Simulation summary

Formula & Symmetry & System & Theory & Result & measured \\
\hline
orthorhombic CaCl2 & Pnnm & - & PW91 & lowest optical phonon frequency at Γ (imaginary shown as negative) 25.55 1/cm; orientationally averaged electronic relative permittivity ε_r,∞ 2.752; long-wavelength index of refraction (isotropic average) 1.659 & refractive index 1.52 (at 589 nm, 298 K) \\
In5AuS8 & F-43m & - & PET-MAD-S 1.6 (machine-learned potential) & cell volume per atom 23 Å^3/atom & - \\
Sn4Li9 & P63/mmc & -0.8% biaxial strain in the (0001) plane & PBE & cell volume per atom 19 Å^3/atom & - \\
Zn2Cd3MgS6 & P3m1 & - & PBEsol & directionally averaged hole effective mass (harmonic mean) 0.400 m0 & - \\
YScSi2O7 & C2 & on the lattice of ScInSi2O7 & SevenNet-l3i5 (machine-learned potential) & lowest optical phonon frequency at Γ (imaginary shown as negative) 119.9 1/cm & - \\
CoP3 & Im-3 & +1.5% biaxial strain in the (111) plane, other dimensions held & PBEsol & calculated energy gap 0.0 eV & unstrained CoP3 (Im-3): optical gap 0.45 eV (at an unstated temperature) \\
Sn4AuCo & C2/m & - & LDA & calculated energy gap 0.0 eV & - \\
Mg5Se4Te & Imm2 & - & PET-OMAD-S (machine-learned potential) & polycrystalline shear modulus in the Voigt-Reuss-Hill approximation 12.82 GPa; Hill Young's modulus E_H 35.01 GPa; ν (Hill average) 0.365; longitudinal wave speed c_L in a polycrystal 4.205 km s⁻¹; transverse wave speed c_T in a polycrystalline solid 1.936 km s⁻¹; elastic Debye temperature θ_D 215.3 K & - \\